With HSE, we obtain for La₂Fe₂CSi₂ (C2/m, no. 12) a density of states within about 0.4 eV of the Fermi energy of 0.302 states/eV per atom.

Calculations on tin substituting for niobium in ZrNbMoIr (F-43m, no. 216) (with 25% tin) with optB88-vdW yield a density of states within about 0.4 eV of the Fermi energy of 0.434 states/eV per atom.

Calculations on the (10-10) surface of HfRhGe (P-62m) (22.7 Å film) with HSE (remark: doubtful: it includes the strain energy of another functional's geometry) yield a specific surface energy of 2.45 J m-2.

With WC, we obtain for Ag₅Cu₃(100) surface (I4mm, no. 107) (d_slab = 7.9 Å) an E_vac − EF of 4.20 eV.

Calculations on the (110) surface of Rb2NaNiF6 (Fm-3m) (11.8 Å film) with r²SCAN (remark: doubtful: the gap is so narrow that the bands may be crossed or inverted) yield a calculated energy band gap of 0.02 eV.

With PBEsol+DMFT, we obtain for HfCr3C2N2 (P-1) a maximum long-time d-shell magnetic moment in the paramagnetic phase of 0.485 μB, a largest equal-time local magnetic moment of any d shell of 1.958 μB and a quasiparticle mass enhancement factor m*/mb of 1.557.

Calculations on zinc substituting for aluminum (next to 6 Al, 3 Cu and 3 Ti) in Ti₂CuAl (P3m1, no. 156) (on 1 of 8 sublattice sites) with GGA-PBEsol yield a substitution energy of 0.38 eV.

With GGA-PBEsol, we obtain for arsenic substituting for aluminum in V₃Al (Pm-3n, no. 223) (on 1 of 8 sublattice sites) a substitution energy of -1.52 eV.

With optB88-vdW, we obtain for MgSc₃Au₂(101) surface (P4/mmm, no. 123) (d_slab = 13.0 Å) an E_vac − EF of 3.89 eV.

Calculations on Pb₃ZnSTe₂Se (Pm, no. 6) with LDA yield a mean atomic volume of 28.7 A^3/atom.

With GGA-PBEsol, we obtain for LaFeSn₃(100) surface (I4mm, no. 107) (d_slab = 7.0 Å) a specific surface energy of 1.00 J m-2.

With r²SCAN, we obtain for TiNiCuZn (F-43m, no. 216) a lattice parameter a of 5.875 angstrom.

With PET-OMAD-S (machine-learned potential), we obtain for TiPd7 (I4/mmm) a c44 of 93.07 GPa, a VRH Poisson's ratio of 0.345, a vL (polycrystal) of 4.984 km s⁻¹, a transverse wave speed cT in a polycrystalline solid of 2.424 km s⁻¹ and a ΘD (elastic) of 332.5 K.

Calculations on CaWO4 (I41/a) with GGA-PBEsol yield a mean atomic volume of 12.8 A^3/atom. Measurements on it find a volume of 13.02 Å³/atom (298 K, diffraction).

Calculations on Ag₂CdGeS₄ (Pna2₁, no. 33) with HSE yield a heat of formation of -0.46 eV atom⁻¹.

With BLYP, we obtain for Ca₂RuNiGe₂ (P-4m2, no. 115) a density of states within about 0.4 eV of the Fermi energy of 0.652 states/eV per atom.

Calculations on Ir₃ZnGa₂ (P4/mmm, no. 123) with HSE yield a calculated energy band gap of 0.00 eV.

With GGA-PBEsol, we obtain for the (11-20) surface of MgYbGa4 (P-6m2) (6.5 Å film) (remark: doubtful: the cells may differ in a second way, such as a distortion that only some of them made, so their differences needn't come from the stated change) a specific surface energy of 1.01 J m-2.

With HSE, we obtain for barium zincate(100) surface (Pnma, no. 62) (d_slab = 6.0 Å) a VBM depth below vacuum of 4.05 eV.

With HSE, we obtain for nickel substituting for zinc in sphalerite zinc selenide (with 6.25% nickel) a total magnetization of the cell of 2 μB.

Calculations on Hf₃Zn₂In (P4/mmm, no. 123) with GGA-PBEsol yield a c33 of 166.4 GPa, a c44 of 79.09 GPa, a VRH Poisson's ratio of 0.294, a vL (polycrystal) of 4.006 km s⁻¹, a transverse wave speed cT in a polycrystalline solid of 2.164 km s⁻¹ and a ΘD (elastic) of 272.1 K.

Calculations on Na₁₂P₄SbSe₁₅ (R3m, no. 160) with SOGGA11 yield a max. atomic spin moment ms of 0.187 μB.

With LDA, we obtain for Zr₂NiCu(001) surface (P2₁/m, no. 11) (d_slab = 5.9 Å) an E_vac − EF of 3.41 eV.

With r²SCAN, we obtain for RbC(010) surface (Pnma, no. 62) (d_slab = 7.0 Å) (remark: doubtful: it includes the strain energy of another functional's geometry) a specific surface energy of 0.32 J m-2.